Crystal & Symmetry & System & Functional & Remark & Result & lab value \\
\hline
ScGaAlN₃ & P3m1, no. 156 & under biaxial strain of -1.5% in the (0001) plane & vdW-DF-C09 & - & strain energy 7.964 meV atom⁻¹; mean biaxial stress (tension positive) -9.029 GPa & - \\
LiAg₂SO₄F & P-42m, no. 111 & - & DFT-PBEsol & - & average ε∞ 3.522; polarization-averaged long-wavelength refractive index 1.877 & - \\
ScBiSbInO6 & R3 & at 2 GPa & r2SCAN+D3(BJ) & without LO-TO splitting & highest-frequency Γ mode without LO–TO splitting 692 cm⁻¹ & - \\
NaLi₃Cu₄S₄ & C2/m, no. 12 & - & PET-OMat-S+D3(BJ) (machine-learned potential) & doubtful: it relaxed to a cell whose proportions differ from the given one's by over 8% & E_form -0.78 eV atom⁻¹ & - \\
Sr4Sc4In3Ga & I4mm & +1% uniaxial strain along [110] & DFT-PBEsol & - & length of lattice vector a 6.958 Å; c 15.08 Å; theoretical density 4.297 g cm⁻³; avg. NN distance rNN 3.014 Å; shortest In nearest-neighbour distance 2.934 Å; longest center-to-vertex distance in the In coordination polyhedron 3.648 Å & - \\
Li₄CaN₂ & I4₁/amd, no. 141 & - & DFT-PBEsol & - & computed band-gap energy 1.37 eV & - \\
BaPt2As & I-42d & - & optB88-vdW & - & average volume per atom 28.1 Å^3/atom & - \\
Mg₃ZnCd₂Cl₆ & C2/m, no. 12 & - & DFT-r2SCAN & doubtful: it relaxed to a cell whose proportions differ from the given one's by over 8% & harmonic mean of the directional hole effective masses 0.292 mₑ; enthalpy of mixing ΔH_mix from the R-3m end members MgCdCl₂ and MgZnCl₂ -0.421 meV atom⁻¹ & - \\
Ti₃Mo₂ & R-3m, no. 166 & under biaxial strain of +2% in the (0001) plane & DFT-r2SCAN & - & average volume per atom 16.6 Å^3/atom & - \\
Rb2ScInIBr5 & P1 & - & DFT-PBEsol & - & average volume per atom 36.4 Å^3/atom & - \\
InGaBAs₃ & Cm, no. 8 & - & PET-MAD-S 1.6 (machine-learned potential) & - & E_form -0.16 eV atom⁻¹ & - \\
SrAg₅ & P6/mmm, no. 191 & - & AM05 & - & E_form -0.16 eV atom⁻¹ & - \\
Tl3TaS4 & I-43m & - & DFT (LDA) & - & average volume per atom 25.8 Å^3/atom & volume 28.20 Å³/atom (diffraction) \\
NaHgSbS₄ & I-4, no. 82 & - & DFT-HSE06 & without LO-TO splitting & highest-frequency Γ mode without LO–TO splitting 384 cm⁻¹ & - \\
WPtHg & P4/nmm, no. 129 & at the lattice parameters of WPtAg & DFT-PBEsol & - & softest optical mode frequency at q = 0 (negative if unstable) 26.46 cm⁻¹ & - \\
Li₃Ga & Fm-3m, no. 225 & at the lattice parameters of Li₃Au & DFT-r2SCAN & - & avg. NN distance rNN 2.709 Å; average of the 8 shortest interatomic distances from the Ga site 2.709 Å & - \\